DFT results

With r²SCAN, we obtain for Li₂AgIn in F4̄3m a volume of 17.5 Å³/atom. In the lab, it shows a volume of 17.74 Å³/atom (diffraction).
Calculations on B1 MgO (under uniaxial strain of +1% in the [001] direction) with evGW0@r2SCAN yield a theoretical smallest direct gap of 8.096 eV. Experiment gives unstrained MgO (Fm-3m) a band gap of 7.77 eV (reflectance).
With HSE06, we obtain for RbIO₃ in Pmn2₁ (in the CsIO₃ lattice) an onset of strong absorption (10 per μm) of 4.386 eV, a reflectance at 589 nm of 10.47 %, a refractive index at 589 nm of 1.957, an extinction coefficient at 589 nm of 0.000, a refractive index at 193 nm of 1.917 and an extinction coefficient at 193 nm of 0.800.
With PET-OMat-S (machine-learned potential), we obtain for Sr₂CdSb₂ in Cmc2₁ a formation energy of -0.84 eV/atom.